{"compound": "orthorhombic BaBr2", "method": "GGA-PBEsol", "volume per atom [Å^3/atom]": 32.8, "lab value": "volume = 33.90 Å³/atom (diffraction)"}
{"compound": "BiO3V", "space_group": "P4mm, no. 99", "method": "MACE-MPA-0 (machine-learned potential)", "remark": "without LO-TO splitting", "maximum zone-center phonon frequency (no LO-TO splitting) [cm^-1]": 545}
{"compound": "PbCd6HgSe8", "space_group": "Pm", "system": "+0.5% biaxial strain in the (001) plane", "method": "GGA-PBEsol", "calculated lowest direct bandgap [eV]": 0.736}
{"compound": "CrN2Nb", "space_group": "R-3m, no. 166", "method": "revPBE", "N(E) within ~0.2 eV of E_F [states/eV per atom]": 0.502, "average Fermi velocity [10⁵ m/s]": 4.694, "electron spin polarization in an energy window around E_F [%]": 16.99, "largest atomic spin magnetic moment [μ_B]": 1.944}
{"compound": "HfTa", "space_group": "R-3m, no. 166", "method": "MACE-MPA-0 (machine-learned potential)", "formation energy [eV atom⁻¹]": 0.16}
{"compound": "ordered PtSi0.25Ge0.75", "space_group": "Pm, no. 6", "system": "-0.5% (100) biaxial strain", "method": "GGA-PBEsol", "lattice parameter a [Å]": 5.743, "lattice parameter b [Å]": 3.662, "lattice parameter c [Å]": 6.006, "calculated density [g cm⁻³]": 13.49, "average nearest-neighbor distance [Å]": 2.466, "shortest bond length from Ge to its first coordination sphere [Å]": 2.487}
{"compound": "RuIrO4", "space_group": "Cmmm", "system": "-2.4% biaxial strain in the (010) plane", "method": "LDA", "N(E) within ~0.2 eV of E_F [states/eV per atom]": 0.460, "elastic strain energy [meV atom⁻¹]": 31.07, "mean in-plane stress σ_∥ (positive = tensile) [GPa]": -21.43}
{"compound": "ordered Ge0.5Si0.5C", "space_group": "R3m, no. 160", "system": "at 2 gigapascals", "method": "PBE+D3(BJ)", "lattice parameter a [Å]": 3.139, "lattice parameter c [Å]": 16.42, "calculated density [g cm⁻³]": 4.434, "average nearest-neighbor distance [Å]": 1.894, "shortest bond length from Si to its first coordination sphere [Å]": 1.859, "maximum first-shell Si–neighbour separation r_max [Å]": 1.859}